Calculations on AgSbO3 (space group F-43m) with r2SCAN yield a formation energy of -1.15 eV per atom. Calculations on the (010) facet of AuPd2Zn4AgO8 (space group No. 47) with r2SCAN (remark: may be polar) yield a surface energy of 1.18 J/m². With HSE06, we obtain for Mg2CdO3 (space group P-3m1) a calculated band gap of 3.65 eV. Calculations on WRh2O6 (space group No. 162) (temperature: 300) with Boltzmann equation in r2SCAN+U yield a mean lattice thermal conductivity in r2SCAN+U at 300 K of 31.3 W/(m K), a lattice thermal conductivity in its worst direction at 300 K by the Boltzmann equation in r2SCAN+U of 28.02 W/(m K), a ratio of the best direction's lattice thermal conductivity to the worst's at 300 K by the Boltzmann equation in r2SCAN+U of 1.18, a mean width of the phonons, as a share of their frequency, at 300 K by the Boltzmann equation in r2SCAN+U of 0.80 % and a share of the lattice thermal conductivity that is tunnelling between modes at 300 K by the Boltzmann equation in r2SCAN+U of 1.00 %. Calculations on B2 AlNi with PBEsol yield a resistivity at 300 K of a square wire 8 nm wide of 15.2 μΩ cm. With optB86b-vdW, we obtain for Bi2Te3-type In2Te3 a density of 6.64 g/cm³, an energy above competing phases of 19 meV/atom and a states at Fermi level of 0.24 per eV per atom. When In2Te3 (sphalerite, F-43m) is measured, the density is 5.8 g/cm³ (high-temperature form). With r2SCAN, we obtain for BaSnTeO6 (space group P312) (temperature: 300) a lattice thermal conductivity in its best direction at 300 K by the Boltzmann equation in r2SCAN of 8.06 W/(m K), a mean lattice thermal conductivity with one isotope of each element at 300 K by the Boltzmann equation in r2SCAN of 6.73 W/(m K), a share of the heat-carrying phonons' scattering that is by four-phonon collisions at 300 K by the Boltzmann equation in r2SCAN of 6.1 %, a free path beyond which half of the heat is carried at 300 K by the Boltzmann equation in r2SCAN of 27.6 nm, a lattice thermal conductivity along a at 300 K by the Boltzmann equation in r2SCAN of 8.06 W/(m K) and a lattice thermal conductivity along b at 300 K by the Boltzmann equation in r2SCAN of 8.06 W/(m K). Calculations on NbCuO3 (space group No. 161) with r2SCAN yield a net magnetic moment of 0.00 μB per atom. Calculations on Cd2Cu3SbO6 (space group No. 193) (temperature: 300, grain: 50) with Boltzmann equation in PET-MAD, on a structure that the potential relaxed and DFT didn't yield a mean lattice thermal conductivity at 300 K by the Boltzmann equation in a learned potential of 6.55 W/(m K), a mean lattice thermal conductivity with one isotope of each element at 300 K by the Boltzmann equation in a learned potential of 6.69 W/(m K), a mean width of the phonons, as a share of their frequency, at 300 K by the Boltzmann equation in a learned potential of 2.70 %, a share of the lattice thermal conductivity that is tunnelling between modes at 300 K by the Boltzmann equation in a learned potential of 3.95 %, a share of the heat-carrying phonons' scattering that is by four-phonon collisions at 300 K by the Boltzmann equation in a learned potential of 13.4 % and a free path beyond which half of the heat is carried at 300 K by the Boltzmann equation in a learned potential of 71.2 nm. Calculations on ScLaO3 (space group No. 74) with r2SCAN yield a net magnetic moment of 0.00 μB per atom. Calculations on the (100) facet of ordered CuIn0.5Al0.5Se0.5S1.5 (space group No. 1) with r2SCAN yield a surface energy of 0.50 J/m². Calculations on AlLiGe2Si5As2 (space group No. 156) with r2SCAN yield a density of 3.32 g/cm³, an energy above competing phases of 60 meV/atom and a cohesive energy of 4.00 eV/atom. With isotropic Eliashberg theory in r2SCAN, we obtain for Mg3B2O2 (space group No. 166) (spin-orbit: if heavy) a superconducting temperature by isotropic Eliashberg theory of 10.3 K. Calculations on GaP (space group P63mc) with r2SCAN yield a calculated band gap of 1.82 eV. Measurements on GaP (zincblende, F-43m) find a band gap of 2.25 eV (300 K). Calculations on LiBO2 (space group No. 62) with r2SCAN yield a net magnetic moment of 0.00 μB per atom. Calculations on ordered Hf0.5Ti0.5O2 (space group No. 13) with r2SCAN yield a bulk modulus of 200 GPa. Measurements on Hf0.5Ti0.5O2 (columbite-type (alpha-PbO2), disordered cations, Pbcn) find a bulk modulus of 147 GPa (ceramic, 300 K, high-pressure x-ray diffraction). With phonons at Γ and the response to a field (r2SCAN+rVV10), we obtain for Sn3LaNaTe5 (space group No. 160) (temperature: 600, bands: hse06, carriers: electrons, doping: 19) a static permittivity, as AMSET was given it of 46.4 and a polar phonon's effective energy of 16 meV. Calculations on Ir3Ru2Mg (space group No. 123) with r2SCAN yield a bulk modulus of 258 GPa. With HSE06, we obtain for LaPrB2O6 (space group No. 11) a density of 5.20 g/cm³ and an energy above competing phases of 15 meV/atom. Calculations on MnUC2 (space group No. 129) with r2SCAN yield a largest atomic moment of 2.73 μB, a magnetisation of 0.00 T, a size of the spin polarisation at Fermi level of 0.00 % and a lead of parallel spins over the best other order of -32 meV per magnetic atom. With r2SCAN, we obtain for TaSiN3 (space group No. 12) a density of 7.73 g/cm³, an energy above competing phases of 144 meV/atom and a cohesive energy of 6.53 eV/atom. Calculations on Al6TeO12 (space group R-3) (temperature: 300) with Boltzmann equation in the hybrid HSE06 yield a mean lattice thermal conductivity at 300 K by the Boltzmann equation in HSE06 of 21.72 W/(m K), a lattice thermal conductivity in its worst direction at 300 K by the Boltzmann equation in HSE06 of 20.93 W/(m K), a ratio of the best direction's lattice thermal conductivity to the worst's at 300 K by the Boltzmann equation in HSE06 of 1.11, a mean width of the phonons, as a share of their frequency, at 300 K by the Boltzmann equation in HSE06 of 0.70 % and a share of the lattice thermal conductivity that is tunnelling between modes at 300 K by the Boltzmann equation in HSE06 of 3.14 %. With r2SCAN, we obtain for the (100) surface of orthorhombic ZnGeN2 (space group Pna21) an ionization potential of 5.61 eV. Calculations on the (100) facet of SO2Cl2 (space group No. 43) with r2SCAN+rVV10 yield an ionization potential of 8.51 eV. Calculations on YB4 (space group No. 127) with r2SCAN yield a resistivity at 300 K of a square wire 8 nm wide in r2SCAN of 33.2 μΩ cm. Calculations on La5Mo4O16 (space group P1) with r2SCAN+U yield a shear modulus of 59 GPa and a Young's modulus of 155 GPa. With r2SCAN, we obtain for ordered CdSe0.75S0.25 (space group No. 121) a shear modulus of 16 GPa and a Young's modulus of 43 GPa. Calculations on WBa2O5 (space group No. 62) (temperature: 300) with Boltzmann equation in the hybrid HSE06 yield a mean lattice thermal conductivity in HSE06 at 300 K of 1.33 W/(m K), a lattice thermal conductivity in its worst direction at 300 K by the Boltzmann equation in HSE06 of 0.90 W/(m K), a ratio of the best direction's lattice thermal conductivity to the worst's at 300 K by the Boltzmann equation in HSE06 of 2.34, a mean width of the phonons, as a share of their frequency, in HSE06 at 300 K of 4.9 % and a share of the lattice thermal conductivity that is tunnelling between modes at 300 K by the Boltzmann equation in HSE06 of 34.88 %. With r2SCAN, with independent particles, we obtain for Ta4SiAs3 (space group No. 25) a film's extinction coefficient k at 193 nm of 2.59, a film's refractive index n at 193 nm of 2.43 and a thickness for an optical density of 3 at 193 nm of 40 nm. Calculations on BaSO3 (space group No. 160) with r2SCAN, of the electrons alone, at long wavelengths yield a birefringence of 0.062 and a refractive index of 1.743. Calculations on rocksalt MgTe (temperature: 900, bands: hse06, carriers: electrons, doping: 19) with r2SCAN's bands fitted to HSE06's (with spin-orbit coupling) yield a band gap of the bands used, in HSE06 with spin-orbit coupling of 0.77 eV. Calculations on Hf2ON2 (space group No. 165) with r2SCAN yield a density of 10.60 g/cm³, an energy above competing phases of 90 meV/atom and a cohesive energy of 7.41 eV/atom.